DFT results

Cs2O6IBr in Cm | PBE0@PBE | computed electronic band gap 5.18 eV
MgSnO2 in P4mm | PBEsol+D3(BJ) | computed electronic band gap 1.45 eV
Hf2P in P-62m, +1.5% biaxial strain in the (0001) plane | MS2 | computed electronic band gap 0.00 eV
beta-quartz GeO2 | HSE06@PBE | computed electronic band gap 5.13 eV [observed: GeO2 (rutile, P42/mnm): band gap = 4.68 eV]
Pb2TiRuO6 in I4/m, +1.6% uniaxial strain along [001], other dimensions held | DFT-PBEsol | computed electronic band gap 0.00 eV
C14 YMg2 in P6_3/mmc | AM05 | computed electronic band gap 0.00 eV
orthorhombic GeS in Pnma, +1.2% biaxial strain in the (100) plane | GW (G₀W₀@PBE) | computed electronic band gap 1.66 eV [observed: unstrained GeS (Pnma): band gap = 1.6 eV]
AgCu2Sn in Amm2 | optB88-vdW | computed electronic band gap 0.00 eV
La2LuScO6 in Pm, on the lattice of La2LuYO6 | HSE03 | computed electronic band gap 5.10 eV
La2BiAl3O9 in P-3m1 | PBE0 | computed electronic band gap 5.15 eV
MgGeO3 ilmenite | AM05 | computed electronic band gap 3.67 eV [observed: MgGeO3 (Pbca): optical gap = 5.68 eV (polycrystal, 295 K, diffuse reflectance)]
HfTa3Cr2C6 in C2, spins alternating (001) planes | DFT-r2SCAN | computed electronic band gap 0.00 eV